First-principles data

Within r²SCAN, Ir2Cu3 [R-3m, no. 166] is found to have a volume of 12.9 Å3/atom.
Within r2SCAN+rVV10, Sr3Ce2ThBi6 [C2/m] is found to have a volume of 36.3 Å3/atom.
Within r²SCAN, SrMg2Zn4 [I4/mmm, no. 139] is found to have a volume of 19.9 Å3/atom.
Within r2SCAN+rVV10, ZnIn2S4 [P2/m, no. 10] is found to have a volume of 22.9 Å3/atom. When ZnIn2S4 (R3m) is measured, the volume is 22.90 Å³/atom (diffraction).
Within r²SCAN, BaPt2Cu [R3m, no. 160] is found to have a volume of 23.4 Å3/atom.
Within r²SCAN, BaAu6Al [R-3m] is found to have a volume of 22.5 Å3/atom.
Y2Sc4C3S3 [C2/c, no. 15] was studied in r²SCAN, where its volume equals 16.7 Å3/atom.
Within r²SCAN, RbC4N5 [P2_1/c, no. 14] is found to have a volume of 17.3 Å3/atom. Measurements on it find a volume of 16.81 Å³/atom (100 K, diffraction).
C24H16N2 [P-1, no. 2] was studied in r2SCAN+rVV10, where its volume equals 9.7 Å3/atom. Experiment gives it a volume of 10.53 Å³/atom (293 K, diffraction).
Ac4PdO7 [C2/m, no. 12] was studied in r²SCAN, where its volume equals 17.0 Å3/atom.
Within r²SCAN, PdAu5In2 [Pbam, no. 55] is found to have a volume of 17.9 Å3/atom.
Within r²SCAN, NbNiAl [Amm2, no. 38] is found to have a volume of 14.1 Å3/atom.
C15H19IN2O2S [P-1, no. 2] was studied in r2SCAN+rVV10, where its volume equals 10.1 Å3/atom.
Within r2SCAN+rVV10, K7Fe4Te8 [Cc] is found to have a volume of 33.5 Å3/atom.
BaCaMgSb2 [Cmc21] was studied in r2SCAN+rVV10, where its volume equals 33.0 Å3/atom.
AcOF [R-3m] was studied in r²SCAN, where its volume equals 17.8 Å3/atom.
Within r²SCAN, NbMnPt2 [P4/mmm] is found to have a volume of 15.2 Å3/atom.
Cs2AuCl [Cmcm] was studied in r2SCAN+rVV10, where its volume equals 40.2 Å3/atom.
Sr10Nb5O14N5 [C2/m] was studied in r²SCAN, where its volume equals 15.1 Å3/atom.
Hf6PtSn2 [P-62m] was studied in r²SCAN, where its volume equals 21.3 Å3/atom.
Within r²SCAN, Tl2Cu(SO4)2·6H2O [P21/c] is found to have a volume of 10.9 Å3/atom. Experimentally, it has a volume of 11.10 Å³/atom (diffraction).
HfZr5Co6 [Immm, no. 71] was studied in r²SCAN, where its volume equals 16.4 Å3/atom.
KLiPtCl6 [P312, no. 149] was studied in r2SCAN+rVV10, where its volume equals 25.9 Å3/atom.
Within r²SCAN, MnFePd4 [Cmmm, no. 65] is found to have a volume of 14.5 Å3/atom.